DFT (PBE) predicts that hexagonal ZnPt (space group P63/mmc, #194) (remark: without LO-TO splitting) has a top zone-centre optical mode of 194 1/cm.

DFT (PBEsol) gives rutile GeO2 (space group P42/mnm) a theoretical band gap of 1.4 eV. As measured, it has an optical gap of 5.35 eV (rutile, direct-allowed transition).

DFT (PBEsol) gives a sheet of Sn3Se5S a theoretical Eg^dir of 1.181 eV.

DFT (PBEsol) gives tetragonal Sn3HfO8 (space group P-42m, #111) a theoretical Eg^dir of 1.749 eV.

DFT (PBE) gives MgSnN2 (space group P3m1) a formation energy of -0.2 eV per atom.

SevenNet-l3i5 (machine-learned potential) gives hexagonal Zn2MgO3 (space group P63mc, #186) an atomic volume of 12 A^3/atom.

PET-OMat-S (machine-learned potential) predicts that ilmenite sodium antimonate ((0001) biaxial strain, ε = +0.5%) has an elastic strain energy of 0.558 meV per atom and an average in-plane normal stress (+ tensile, − compressive) of 1.309 GPa.

PET-MAD-S 1.6 (machine-learned potential) gives hexagonal TiSiC2 (space group P63mc, #186) (remark: without LO-TO splitting) a top zone-centre optical mode of 825 1/cm.

DFT (PBEsol) predicts that tetragonal NiW (space group P4/mmm, #123) ((001) in-plane biaxial strain of -3.6%, no out-of-plane cell relaxation) has a softest optical mode frequency at q = 0 (negative if unstable) of 200.1 1/cm.

mBJ gives wurtzite magnesia (space group P63mc, #186) (shear strain of +3% between the [11-20] and [1-100] directions) a theoretical Eg^dir of 5.701 eV. In experiments on unstrained MgO (Fm-3m), the band gap is 7.8 eV (direct).

DFT (PBE) gives WPd (space group P4/mmm) a density of 15.64 g/cm³, a nearest-neighbor distance averaged over all atoms of 2.726 angstrom, a length of lattice vector a of 2.726 angstrom, a lattice parameter c of 4.147 angstrom and a mean distance d_avg of the 12 nearest atoms from the W site of 2.796 angstrom.

PET-OMat-S (machine-learned potential) predicts that Al3P2As (space group P3m1) has a K0 of 77 GPa.

SevenNet-0 (machine-learned potential) gives L10 RhTi ((001) biaxial strain, ε = +3.6%) an atomic volume of 15 A^3/atom. When unstrained RhTi (P4/mmm) is measured, the volume is 14.95 Å³/atom (diffraction).

DFT (PBE) predicts that calcite-type magnesium carbonate has a theoretical band gap of 5.0 eV.

PBE+D3 gives cubic BaFCl (space group F-43m, #216) (P = 8 GPa) an atomic volume of 24 A^3/atom. Measurements on BaFCl (P4/nmm) at ambient pressure find a volume of 23.56 Å³/atom (diffraction).

PBE+D3(BJ) gives tetragonal YOBiS2 (space group P4/nmm, #129) a formation energy of -1.9 eV per atom.

PBE+D3 gives rhombohedral BiAgF4 (space group R-3m, #166) an electron band mass of 0.77 m_0.

mBJ gives rhombohedral AgYF4 (space group R-3m, #166) (using the ScAgF4 cell parameters) a theoretical Eg^dir of 4.898 eV.

DFT (PBE) gives monoclinic yttrium niobate (space group P21, #4) (remark: doubtful: it includes the strain energy of another functional's geometry) a formation energy of -3.1 eV per atom.

DFT (r2SCAN) gives BaTe2 (space group I4/mcm) (+2% biaxial strain in the (001) plane) an atomic volume of 41 A^3/atom.

HSE06@PBE gives hexagonal MoSSe (space group P-6m2, #187) a theoretical Eg^dir of 1.410 eV.

HSE06@PBE predicts that Cs2TeCl6 (space group Fm-3m) has a theoretical Eg^dir of 3.524 eV.

DFT-LDA predicts that monoclinic CaMgCl2Br2 (space group Cm, #8) has a theoretical band gap of 4.2 eV.

DFT (PBE) gives rhombohedral AlCuNBr (space group R3m, #160) an electronic density of states near the Fermi level (within about 0.2 eV) of 0.404 states/eV per atom and a mean Fermi speed of 2.587 10⁵ m/s.

DFT (PBE) gives ScGa3O6 (space group P-3m1) (on the lattice of ScIn3O6) (remark: doubtful) a hole effective mass (harmonic mean over directions) of 1.874 m_0.

WC gives tetragonal hafnium orthosilicate (space group P-421m, #113) a hole effective mass (harmonic mean over directions) of 2.147 m_0.

rigid-ion Morse (force field) gives CaZn3O4 (space group Amm2) (-2% biaxial strain in the (010) plane) an atomic volume of 13 A^3/atom.

DFT (PBEsol) gives PbFe2TiO6 (space group R3) a length of lattice vector a of 5.269 angstrom, a lattice parameter c of 14.05 angstrom, a density of 6.826 g/cm³, a nearest-neighbor distance averaged over all atoms of 1.989 angstrom, a shortest Fe–neighbor distance in the first coordination shell of 1.922 angstrom and a distance from iron to the furthest atom in its first coordination sphere of 2.125 angstrom.

DFT-LDA predicts that a sheet of Sn2Sc2S5 (remark: doubtful) has a work function of 5.8 eV.

DFT (PBE) predicts that rhombohedral SnBaSc2O6 (space group R3, #146) has an atomic volume of 14 A^3/atom.

DFT (PBEsol) predicts that orthorhombic Co7PdSi4 (space group Pmm2, #25) has a formation energy of -0.4 eV per atom.

DFT (PBE) predicts that hexagonal Pt2Si3 (space group P63/mmc, #194) ((0001) biaxial strain, ε = -1.6%) has an electronic density of states near the Fermi level (within about 0.2 eV) of 0.305 states/eV per atom, an elastic strain energy of 8.521 meV per atom and an average in-plane normal stress (+ tensile, − compressive) of -5.323 GPa.